compound	space group	system	functional	ionisation energy [eV]	lab value
ordered CdSe$_{0.5}$Te$_{0.5}$	P3m1	(11-20) facet, 4.4 Å thin film	PBEsol	5.72	-
TiO$_2$-B	-	(001) facet, 12.7 Å thin film	LAK	7.31	TiO2 (P42/mnm): ionisation energy 7.36 eV (single crystal, (001) face, photoelectron spectroscopy)
wurtzite GaN	P6$_3$mc	(10-10) facet, 5.6 Å thin film	PBE	5.71	GaN (P63mc): ionisation energy 7.5 eV (p-type; sum of electron affinity and band gap)
SnGe$_2$Te$_3$	Cm	(010) facet, 4.3 Å thin film	r2SCAN	4.78	-
1T-HfS$_2$	-	freestanding sheet, 3-layer-thick film	LDA	6.46	-
HfZrS4	P2/m	sheet, 1 layer	PBEsol	6.36	-
orthorhombic GeS	Pnma	sheet, 2 layers	HSE06	5.33	GeS (orthorhombic (GeS-type, Pnma)): ionisation energy 5.7 eV (photoemission)
Zn$_3$SiGe$_2$Cl$_{18}$	-	freestanding sheet	PBE	7.65	-
3R-MoTe$_2$	-	freestanding sheet, 1L nanosheet	rVV10	5.01	MoTe2 (P63/mmc): ionisation energy 4.9 eV ((0001) face, photoemission)
Ca$_2$NH	P-3m1	(10-10) facet, 9.0 Å thin film	LDA	2.83	-
ordered Ge$_{0.75}$Si$_{0.25}$	P3m1	(11-20) facet, H-terminated 8.0 Å slab	optB88-vdW	4.97	-
ZnScInO$_4$	R3m	(11-20) facet, 8.5 Å thin film	PBE	5.23	-
In5As3Sb2	Imm2	(100) surface, 6.8 Å film	PBE	4.78	-
alpha-cristobalite SiO2	P43212	(100) surface, 5.0 Å film	PBE+D3	8.77	SiO2 (amorphous): ionisation energy 9.4 eV
ordered Ga$_{0.5}$Al$_{0.5}$P	P-4m2	(100) facet, 5.8 Å thin film	PBE	5.56	-
ordered Ga$_{0.6}$Al$_{0.4}$P	R3m	(11-20) facet, 5.8 Å thin film	PBE	5.54	-